Simulation summary

crystal & space group & case & theory & result & experiment \\
\hline
SrTa2O6 & C2/m & - & MS-B86bl & computed minimum vertical band gap 4.405 eV & SrTa2O6 (orthorhombic, Pnma): band gap = 4.4 eV \\
ordered AlAs0.2Sb0.8 & Imm2 & pressure: 2 GPa & DD-r²SCANH & computed minimum vertical band gap 1.592 eV & - \\
Cs4ZnP2 & R-3m & -0.8% (0001) biaxial strain & HISS+SOC & computed minimum vertical band gap 2.044 eV & - \\
InTaO4 & C2/m & on the lattice of InVO4 & HSE06 & computed minimum vertical band gap 5.545 eV & - \\
Al3NP2 & P-4m2 & +3% uniaxial strain along [001], other dimensions held & r²SCANh & computed minimum vertical band gap 1.129 eV; E_strain 6.651 meV atom⁻¹; axial stress under uniaxial loading (tensile positive) 4.478 GPa & - \\
ordered NaTa0.5Nb0.5O3 & Imm2 & - & HISS & computed minimum vertical band gap 4.402 eV & - \\
3R-WS2 & - & (0001) plane strained biaxially by +2.4%, remaining dimensions unchanged & HSE06+D3(BJ) & computed minimum vertical band gap 2.001 eV & unstrained WS2 (3R, R3m): smallest direct gap = 2.06 eV (77 K, A exciton transition energy, exciton binding not added) \\
chalcopyrite MgSiP2 & - & uniaxial strain ∥ [110]: +2%, transverse dimensions constant & HSE06 & computed minimum vertical band gap 1.989 eV & unstrained MgSiP2 (chalcopyrite, I-42d): band gap = 2.34 eV (UV-vis-NIR transmittance) \\
SrO2 & Immm & -2% uniaxial strain along [100] & HSE06 & computed minimum vertical band gap 4.312 eV; E_strain 1.620 meV atom⁻¹; axial stress under uniaxial loading (tensile positive) -1.669 GPa & - \\
In3Al3Sb2As4 & P3m1 & -3% biaxial strain in the (11-20) plane, other dimensions held & DSH & computed minimum vertical band gap 1.238 eV & - \\
GeS2 & Pna21 & - & DD-RSH-CAM & computed minimum vertical band gap 4.146 eV & - \\
tetragonal HfO2 & - & +1% strain applied along the [110] axis & r2SCAN & computed minimum vertical band gap 5.278 eV & unstrained HfO2 (monoclinic, P21/c): smallest direct gap = 5.61 eV (powder, 300 K, diffuse reflectance) \\
LaPbSbO6 & P312 & -1% (11-20) biaxial strain & PBEsol+D3 & computed minimum vertical band gap 2.378 eV & - \\
OsSn & P213 & - & HSE06 & computed minimum vertical band gap 0.709 eV & - \\
ordered In0.8Ga0.2N & C2/m & - & HISS & computed minimum vertical band gap 2.456 eV & In0.8Ga0.2N (alloy, P63mc): band gap = 0.98 eV (film, 10 K, photoluminescence) \\
RaBaSe2 & R-3m & keeping the RaSrSe2 lattice & HSE06 & computed minimum vertical band gap 2.907 eV & - \\
Li2MgPbSe3S & P1 & - & TPSS & computed minimum vertical band gap 1.100 eV & - \\
Ga4Al2AsSb5 & P3m1 & - & HSE06 & computed minimum vertical band gap 0.231 eV & - \\
FrLi3S2 & P-3m1 & +2% biaxial strain in the (10-10) plane, other dimensions held & r²SCAN+D4+SOC & computed minimum vertical band gap 3.121 eV & - \\
ordered Si0.5Ge0.125Sn0.375 & Pmm2 & pressure: 0.5 GPa & HSE06 & computed minimum vertical band gap 0.505 eV & - \\
HfPb2SiO8 & I-4m2 & - & rMGGAC & computed minimum vertical band gap 1.832 eV & - \\
InSbSe3 & Cmc21 & +3% uniaxial strain along [100] & GW (G₀W₀@HSE06) & computed minimum vertical band gap 1.467 eV & unstrained InSbSe3 (Pnma): band gap = 0.92 eV (optical measurement) \\
Zn2PAt & I-42d & - & N12-SX & computed minimum vertical band gap 2.266 eV & - \\
half-Heusler HfPtGe & - & pressure: 10 GPa & HSE06 & computed minimum vertical band gap 2.630 eV & - \\
ordered In0.75Ga0.25P0.75As0.25 & Cm & (001) plane strained biaxially by +2.4%, remaining dimensions unchanged & HSE06 & computed minimum vertical band gap 0.817 eV; E_strain 13.85 meV atom⁻¹; direction-averaged in-plane stress σ_ip (positive for tension) 3.520 GPa & - \\
Sr2SeH2 & I4/mmm & +6.75% shear strain between [110] and [001] & HSE06 & computed minimum vertical band gap 3.297 eV & - \\
LiSc2NbO6 & R3 & (0001) plane strained biaxially by +4.5%, remaining dimensions unchanged & HSE06 & computed minimum vertical band gap 5.397 eV; E_strain 48.32 meV atom⁻¹; direction-averaged in-plane stress σ_ip (positive for tension) 13.62 GPa & - \\
InAlP2 & P-4m2 & +3% biaxial strain in the (100) plane & GW (G₀W₀@HSE06) & computed minimum vertical band gap 2.066 eV & Al0.5In0.5P (alloy, F-43m): smallest direct gap = 2.69 eV (film, 5 K) \\
ordered Ge0.2Si0.8C & Imm2 & keeping the SnSi4C5 lattice & HSE06 & computed minimum vertical band gap 2.267 eV & - \\
ordered TiPtSn0.25Si0.75 & I-42m & - & HSE06 & computed minimum vertical band gap 1.610 eV & - \\
BiNbO4 & Pbcn & - & HSE06 & computed minimum vertical band gap 3.764 eV & BiNbO4 (P-1): optical gap = 3.36 eV (at an unstated temperature, by diffuse reflectance, on a polycrystal) \\
ordered Mg0.8Zn0.2O & I4/m & (100) plane strained biaxially by +1.5%, remaining dimensions unchanged & HSE06 & computed minimum vertical band gap 5.415 eV & - \\